Calculated properties

## BaSrAg intermetallic (Pbca)
r2SCAN results
V/N: 42.8 Å^3/atom

## C3H4KN3OS3 (P-1)
r2SCAN+rVV10 results
V/N: 13.6 Å^3/atom
measured: volume 14.16 Å³/atom (299 K, diffraction)

## barium neptunium americium oxide Ba2NpAmO6 (C2/m)
r2SCAN+U results
V/N: 17.0 Å^3/atom

## CsEuI2Cl (P4/mbm)
r2SCAN+rVV10 results
V/N: 44.6 Å^3/atom

## YCoGa3 intermetallic (Pnma)
r2SCAN results
V/N: 17.1 Å^3/atom

## yttrium tin bromide YSnBr5 (P21/m)
r2SCAN+rVV10 results
V/N: 31.2 Å^3/atom

## C4HF3N2O (P21/c)
r2SCAN+rVV10 results
V/N: 10.8 Å^3/atom
measured: volume 11.40 Å³/atom (120 K, diffraction)

## C13H11N3O2 (P-1)
r2SCAN+rVV10 results
V/N: 9.3 Å^3/atom